Cu, (001)-oriented slab, thickness t ≈ 7 Å | PBE+D3(BJ) | near-Fermi-level density of states (DOS, window half-width ≈ 0.2 eV) 0.349 states/eV per atom
ordered PdTe<sub>0.25</sub>Se<sub>0.75</sub>S (P1, no. 1) | GGA-PBE (remark: doubtful: it includes the strain energy of another functional's geometry) | formation energy -0.22 eV/atom
Li<sub>3</sub>PS<sub>4</sub> (I-42m, no. 121), (100) surface plane, 5.5 Å slab | r²SCAN+rVV10 | ionization energy 5.97 eV
ordered Li<sub>3</sub>OCl<sub>0.5</sub>Br<sub>0.5</sub> (P4/mmm, no. 123), neutral missing Br atom, 40-atom supercell, referenced to the pure elements | PET-OMat-S (machine-learned potential) | E<sub>f</sub> 3.91 eV
FeCl2 (R-3m), sheet, 4 layers | rev-vdW-DF2 | ⟨d<sub>NN</sub>⟩ 2.449 angstrom | height difference Δz between the highest and lowest atoms 20.52 angstrom | average layer-to-layer distance 5.898 angstrom
Ge<sub>3</sub>Si<sub>2</sub>C (P3m1, no. 156) | PBEsol+D3(BJ) | near-Fermi-level density of states (DOS, window half-width ≈ 0.4 eV) 0.104 states/eV per atom
PdCrO<sub>2</sub> delafossite, neutral C interstitial, 28 atoms per supercell | SCAN (remark: not the ground state) | near-Fermi-level density of states (DOS, window half-width ≈ 0.4 eV) 0.166 states/eV per atom | spin polarization near the Fermi level 0.09 % | total magnetization of the cell 19.94 μ_B | largest local magnetic moment (spin contribution) 2.831 μ_B
ordered Hf<sub>0.5</sub>Ti<sub>0.5</sub>GeSi (F222, no. 22) | r²SCAN | near-Fermi-level density of states (DOS, window half-width ≈ 0.4 eV) 0.322 states/eV per atom
FeBiI (Pmn21), (100) surface, 5.6 Å film | GGA-PBEsol | γ<sub>surf</sub> 0.50 J/m²
wurtzite GaSb (P63mc), (10-10) surface, 15.2 Å film | r²SCAN+rVV10 | ionization energy 4.64 eV; vs lab value: GaSb (F-43m): ionisation energy = 4.8 eV (photoemission threshold)
Ti<sub>2</sub>HfCN<sub>2</sub> (Immm, no. 71) | r²SCAN+rVV10 (remark: doubtful: it includes the strain energy of another functional's geometry) | formation energy -1.76 eV/atom
bcc Hg, (001) surface plane, 7.6 Å slab | WC | γ<sub>surf</sub> 0.40 J/m²
ordered InP<sub>0.6</sub>As<sub>0.2</sub>Sb<sub>0.2</sub> (Cm, no. 8), neutral In interstitial, 30 atoms per supercell | GGA-PBE | largest atomic shift in the host crystal 0.291 angstrom
GaAl<sub>2</sub>N<sub>3</sub> (Imm2, no. 44) | HSE06@PBE | computed band-gap energy 4.58 eV; vs lab value: GaAl2N3 (alloy, P63mc): band gap = 4.87 eV (film, optical transmittance and reflectance)
CdBe<sub>3</sub>S<sub>3</sub>Se (P3m1, no. 156), neutral missing S atom (site 3 of 3), 32 atoms per supercell | HSE06@PBE | computed largest spacing between adjacent energy levels near the Fermi level 1.269 eV | computed electronic gap between occupied and empty levels 1.269 eV
cubic InP (F-43m, no. 216), (110) surface plane, 6.3 Å slab | GGA-PBE | CBM depth below vacuum 4.51 eV; vs lab value: electron affinity = 4.38 eV (single crystal, (110) face, photoelectric threshold minus gap)
MnZnBr4 (P2/m), sheet, 1 layer | rev-vdW-DF2 | magnetic moment 0.83 μ_B/atom
PtNi<sub>6</sub> (C2/m, no. 12), (100) surface plane, 5.0 Å slab | DFT-LDA | work function φ 5.03 eV
BiSbSTe2 (R3m), sheet, 2 layers | MACE-MPA-0+D3(BJ) (machine-learned potential) | cleavage energy 0.41 J/m²
ordered Sn<sub>0.25</sub>Ge<sub>0.25</sub>Si<sub>0.5</sub>O<sub>2</sub> (Pm, no. 6), neutral Ge-on-Si antisite defect (site 2 of 2), 48 atoms per supercell | r²SCAN | mean radial shift ⟨Δr⟩ of the defect's first neighbours (negative if inward) 0.075 angstrom | largest atomic shift in the host crystal 0.087 angstrom
L12 Au<sub>3</sub>Ni, (111) surface plane, 9.2 Å slab | PET-OMAD-S (machine-learned potential) | γ<sub>surf</sub> 1.16 J/m²
PtCu6 (C2/m), (100) surface, 12.9 Å film | GGA-PBEsol | work function φ 4.71 eV
alpha-quartz GeO<sub>2</sub> (P3<sub>2</sub>21, no. 154), (0001) surface plane, 9.5 Å slab | HSE06@PBE | computed band-gap energy 5.19 eV; vs lab value: bulk GeO2 (hexagonal, quartz type, P3121): band gap = 6.6 eV
GdYGe<sub>2</sub> (Amm2, no. 38) | PET-OMat-S (machine-learned potential) | average volume per atom 23.5 A^3/atom